Sc4S3 (Cmmm) / PBEsol / mean atomic volume 18.5 A^3/atom
CuCr2S4 (copper thiochromite) (I41/amd), -2% biaxial strain in the (001) plane / PBEsol / a-axis lattice constant 6.850 Å / c-axis lattice parameter 9.488 Å / density 4.417 g/cm³ / avg. NN distance rNN 2.242 Å / min. S–1NN distance 2.206 Å / maximum first-shell bond length around sulfur 2.352 Å
Mo3S4Se2 (Cm), -1.5% biaxial strain in the (001) plane / OFR2 / theoretical minimum vertical band gap 1.342 eV
Fr9Bi2Sb (Immm), -1.5% biaxial strain in the (010) plane / HSE06 / maximum first-shell bond length around francium 5.047 Å / (010) out-of-plane strain 2.471 %
SrAsP2 (P-1) / PET-OMAD-S (machine-learned potential) (remark: without LO-TO splitting) / maximum zone-center phonon frequency (no LO-TO splitting) 434 cm-1
C4H10N4S2 (P-1), at 4 GPa / rVV10 (remark: doubtful) / directionally averaged hole effective mass (harmonic mean) 1.951 m_e
C6H10INO2 (P-1), at 2 GPa / r2SCAN+D3(BJ) (remark: doubtful) / CBM effective mass 3.02 m_e
Y5Sn3N8 (R-3m) / r²SCAN / ΔHf -0.91 eV/atom
ordered CdS0.25Se0.75 (Amm2) / r²SCAN / CBM effective mass 0.10 m_e
YbMn2Ge2 (I4/mmm), -0.8% biaxial strain in the (001) plane / PBEsol (remark: not the ground state) / mean atomic volume 16.0 A^3/atom; vs measured: unstrained YbMn2Ge2 (I4/mmm): volume 17.89 Å³/atom (diffraction)
Co2Pt (Cmcm), spins parallel / HISS / largest on-site spin moment 2.307 μB
CrFe5Ga2 (I4/mmm) / PBEsol / density of states within about 0.2 eV of the Fermi energy 0.940 states/eV per atom / spin polarization ratio near the Fermi energy 22.57 % / polycrystalline shear modulus in the Voigt-Reuss-Hill approximation 94.24 GPa / E_VRH 247.8 GPa / elastic constant C11 387.8 GPa / elastic constant C12 92.23 GPa